ε-titanium monoxide; PBEsol; calculated bandgap 0.0 eV
beta-Si3N4 (P63/m); rev-vdW-DF2; calculated bandgap 4.3 eV; vs lab value: Si3N4 (amorphous): band gap 5.0 eV (298 K)
Mo (Im-3m), (110) surface, 15.7 Å film; optB86b-vdW; calculated bandgap 0.0 eV; vs lab value: bulk Mo (Im-3m): band gap 0 eV (a metal, no gap)
Ta3MoS8, free-standing 2D crystal; revPBE; calculated bandgap 0.0 eV
(11-20)-oriented α-germanium monotelluride surface (R3m), film 8.3 angstroms in thickness; HSE06@PBE; calculated bandgap 0.9 eV; vs lab value: bulk GeTe (R3m): optical gap 0.8 eV (crystalline, approximate absorption edge, probably Burstein-shifted above the true gap)
(0001)-oriented corundum-type indium(III) oxide surface (R-3c), film 9.7 angstroms in thickness; HSE06@PBE; calculated bandgap 2.8 eV; vs lab value: bulk In2O3 (corundum type, R-3c): band gap 3.0 eV (approximate)
trigonal Al2PAs (P3m1); PBE; calculated bandgap 1.7 eV
WRuO4, (010) film, about 14 Å thick ({110} on the underlying tetragonal axes); PBE; calculated bandgap 0.0 eV
AlGaN2 (P4/mmm); HSE06; calculated bandgap 2.5 eV
In6TeS5, free-standing 2D crystal; HSE06@PBE; calculated bandgap 2.7 eV
(010)-oriented rhombohedral InGaN2 surface (R-3m), film 9.5 angstroms in thickness; PBEsol; calculated bandgap 0.0 eV; vs lab value: In0.5Ga0.5N (alloy, wurtzite, P63mc): band gap 1.75 eV (film, 295 K, optical absorption)
NaAs (P212121), (100) surface, 5.9 Å film; PBEsol; calculated bandgap 0.3 eV